First-principles data

At the optB88-vdW level, WCoNiSi6 [I4mm] (at 6 GPa) shows a density of states within about 0.2 eV of the Fermi energy of 0.288 states/eV per atom.
At the PBE level, CaCu3Pt4O12 [Im-3] (on the lattice of CaCu3Mn4O12) shows an avg. NN distance rNN of 1.913 angstrom and a ⟨dNN⟩ (Pt site, 6-fold coordination) of 1.951 angstrom.
At the PBEsol level, Ti2Pt2SiGe [P-4m2] (remark: doubtful) shows an electron effective mass m* of 0.54 m₀.
According to PBE, W3Nb [Pm-3m] has an atomic volume of 17.0 Å3/atom.
At the PET-MAD-S 1.6 (machine-learned potential) level, In2GaAlAs4 [Pmm2] (-2.4% biaxial strain in the (100) plane, other dimensions held) shows an energy relative to the unstrained structure of 14.09 meV atom⁻¹ and an average in-plane stress (tensile positive) of -3.870 GPa.
According to PBEsol, SnC [P63mc] (+1.5% shear strain between [1-100] and [11-20]) has an avg. NN distance rNN of 2.175 angstrom, a smallest first-neighbour distance of carbon of 2.174 angstrom and a d_max from C to its first coordination shell of 2.184 angstrom.
At the rVV10 level, Ge2SbInTe5 [P3m1] (-1.2% biaxial strain in the (0001) plane) shows a calculated VBM–CBM gap of 0.00 eV.
According to SevenNet-0 (machine-learned potential), HfZrSi2O8 [Pm] has a heat of formation of -2.97 eV atom⁻¹.
At the PBE level, HfTa2C3 [P-3m1] shows a lattice parameter along the a axis of 3.203 angstrom, a lattice constant c of 7.842 angstrom, a density ρ of 13.73 g cm⁻³ and an avg. NN distance rNN of 2.256 angstrom.
According to PBEsol, Ti [Fm-3m] has an atomic volume of 16.7 Å3/atom. In experiments on Ti (P63/mmc), the volume is 17.66 Å³/atom (diffraction).
According to PET-OMAD-S (machine-learned potential), IrCu2Al6 [P2/m] has a compression modulus of 111 GPa.
At the PBE+D3(BJ) level, HfPtS4 [P2/m] shows an electron effective mass m* of 0.43 m₀.
At the PBE level, Sc2O2Te [I4/mmm] shows an atomic volume of 16.5 Å3/atom.
According to PBE, InGa2AlO6 [Cm] (+1.5% biaxial strain in the (100) plane) has an atomic volume of 11.8 Å3/atom.
At the LDA level, Ca2TiVO6 [P4/mmm] (at 6 GPa) shows an atomic volume of 10.4 Å3/atom.
According to PET-OMat-S (machine-learned potential), Pb3HgS4 [R-3m] (remark: without LO-TO splitting) has a highest Γ-point phonon frequency of 233 cm⁻¹.